DFT-PBEsol run on NiCuAl2 (space group No. 123) finished: lowest zone-centre optic mode frequency (negative when imaginary) = 153.9 1/cm
PBE+SOC run on Ta4GeC3 (space group P-43m), +1.5% uniaxial strain along [001], other dimensions held finished: electronic DOS in a window of about ±0.2 eV centered on the Fermi energy = 0.382 states/eV per atom
MACE-MPA-0 (machine-learned potential) run on Ba2SbTaO6 (space group No. 123) finished: C44 = 41.71 GPa
DFT (LDA) run on WMo7N8 (space group No. 156), ε_biax = +1% in the (0001) plane, all other strains zero finished: electronic DOS in a window of about ±0.4 eV centered on the Fermi energy = 0.383 states/eV per atom
DFT-PBE run on FeNi2 (space group No. 139) (remark: doubtful: it includes the strain energy of another functional's geometry) finished: ΔH_f = -0.03 eV atom⁻¹
EAM (force field) run on NiAg (space group No. 123) finished: lowest zone-centre optic mode frequency (negative when imaginary) = 148.1 1/cm
PET-OMat-S (machine-learned potential) run on hexagonal Ni2In (space group P63/mmc), at 4 GPa finished: atomic volume = 13.6 Å3/atom [lab value: Ni2In (P63/mmc) at ambient pressure: volume = 13.56 Å³/atom (diffraction)]
DFT (LDA) run on Cu4Ti3Al (space group No. 229) (remark: doubtful: it includes the strain energy of another functional's geometry) finished: ΔH_f = -0.10 eV atom⁻¹
DFT-PBEsol run on gallium(III) phosphide, at the lattice parameters of GaAs finished: computed energy band gap = 0.84 eV [lab value: unstrained GaP (zinc-blende, F-43m): band gap = 2.3 eV (indirect)]
PBEsol+U run on Li8SiGeO8 (space group No. 38) finished: m_e* = 0.62 m_0
DFT-r2SCAN run on scandium orthotantalate (space group No. 7), ε_biax = +2% in the (010) plane, all other strains zero (remark: doubtful) finished: E_strain = 7.150 meV/atom
GW (G₀W₀@PBE) run on SnWO5 (space group No. 6), +2.25% equibiaxial strain in (010) finished: computed energy band gap = 2.29 eV